{"formula": "Mg3Ag4", "sg": "I4/mmm, #139", "xc": "r2SCAN meta-GGA", "reflectance dip wavelength [nm]": 610, "reflectance at the dip [%]": 72}
{"formula": "BaZrN2", "sg": "P4/nmm, #129", "xc": "HSE06 hybrid DFT", "calculated band gap Eg [eV]": 2.1, "expt.": "band gap = 1.97 eV (polycrystal, optical absorption edge)"}
{"formula": "Ba3Sb2O6", "sg": "P-1, #2", "xc": "r2SCAN meta-GGA", "compression modulus [GPa]": 45}
{"formula": "Sr2RhCu3Sn4", "sg": "P-4m2, #115", "xc": "r2SCAN meta-GGA", "nearest-neighbour Cu–Sn distance [angstrom]": 2.62, "nearest-neighbour Rh–Sn distance [angstrom]": 2.62, "nearest-neighbour Sr–Sn distance [angstrom]": 3.47}
{"formula": "C4H3N5O3", "sg": "P21/c, #14", "xc": "r2SCAN+rVV10", "effective mass of electrons [m0]": 8.40}
{"formula": "Fr2CuO2", "sg": "I4/mmm, #139", "xc": "r2SCAN+rVV10", "nearest-neighbour Cu–O distance [angstrom]": 1.72, "nearest-neighbour Fr–O distance [angstrom]": 3.10}
{"formula": "KPaO2Se", "sg": "P4mm, #99", "xc": "r2SCAN meta-GGA", "electron effective mass for density of states calculations [m0]": 11, "300 K effective density of conduction-band states NC [cm⁻³]": 8.7e+20, "E_CB2 − E_CB1 [eV]": 0.03, "hole mass [m0]": 1.2, "valence band DOS mass [m0]": 2.2, "effective density of states in the valence band at 300 K [cm⁻³]": 8.2e+19}
{"formula": "CaCo4B4", "sg": "P42/n, #86", "xc": "r2SCAN meta-GGA", "remark": "metallic, and in good metals electrons carry most of the heat", "bulk-to-shear modulus ratio": 1.60, "longitudinal wave velocity [km/s]": 8.04, "transverse elastic wave velocity vt [km/s]": 4.70, "average sound velocity [km/s]": 5.21, "Debye temperature TD [K]": 720, "minimum lattice thermal conductivity κ_min [W/m-K]": 2.1}
{"formula": "Bi2MgO4", "sg": "C2/m, #12", "xc": "HSE06 hybrid DFT", "calculated band gap Eg [eV]": 3.2}
{"formula": "LiBC2O4F2", "sg": "Cmcm, #63", "xc": "r2SCAN meta-GGA", "n(F 2p) per atom summed over filled states": 5.5, "F 2p-band center vs. VBM (occupied states) [eV]": -3.85}
{"formula": "La2ScNiIr2Sn3", "sg": "Amm2", "xc": "r2SCAN meta-GGA", "average La Bader charge [e]": 1.44, "average Sc Bader charge [e]": 1.62, "average Ni Bader charge [e]": -0.75, "average Ir Bader charge [e]": -1.67, "average Sn Bader charge [e]": -0.14}
{"formula": "C4H11NO3S", "sg": "P21/c, #14", "xc": "r2SCAN+rVV10", "hole effective mass at 21° from [101] [m0]": 3.5, "hole effective mass at 7° from [10−1] [m0]": 46}